Simulation summary

When monoclinic MgCu2SiS2Se2 (#5) is calculated with DFT (PBEsol), the theoretical bandgap is 1.22 eV.
We ran SG4 on orthorhombic Lu2SeO5 (#39) (using the Bi2SeO5 cell parameters) and found that its theoretical bandgap is 3.94 eV.
We ran HSE06 hybrid DFT on lacunar spinel Nb4GaS8 (P = 8 GPa) and found that its theoretical bandgap is 0.00 eV. Experimentally, Nb4GaS8 (cubic lacunar spinel, F-43m) at ambient pressure has a band gap of 0.13 eV (single crystal, 300 K, infrared reflectivity).
When monoclinic C2As2F12N2Te4 (#14) (P = 4 GPa) is calculated with r²SCAN+D3(BJ), the theoretical bandgap is 1.51 eV.
We ran r2SCAN meta-GGA on hexagonal TaAg5 (#189) and found that its theoretical bandgap is 0.00 eV.
We ran B3PW91 on monoclinic MgVSbO6 (#8) and found that its theoretical bandgap is 3.77 eV.
We ran r2SCAN meta-GGA on In3Ga3PSb5 (Pm) (remark: doubtful: the gap is so narrow that the bands may be crossed or inverted) and found that its theoretical bandgap is 0.09 eV.
When tetragonal ScZr4TiGe4 (#83) is calculated with HSE06 hybrid DFT, the theoretical bandgap is 0.00 eV.
We ran HSE06 hybrid DFT on orthorhombic Co2Ni2Cu3 (#44) (uniaxial strain ε = -1% along [001]) and found that its theoretical bandgap is 0.00 eV.
We ran WC on cubic WZn7 (#225) and found that its theoretical bandgap is 0.00 eV.
When Ga8P4As3Sb (P3m1) is calculated with r2SCAN meta-GGA (remark: doubtful: the gap is so narrow that the bands may be crossed or inverted), the theoretical bandgap is 0.04 eV.
When monoclinic Cu4CdAl (#12) (using the Cu4ZnAl cell parameters) is calculated with HSE06 hybrid DFT, the theoretical bandgap is 0.00 eV.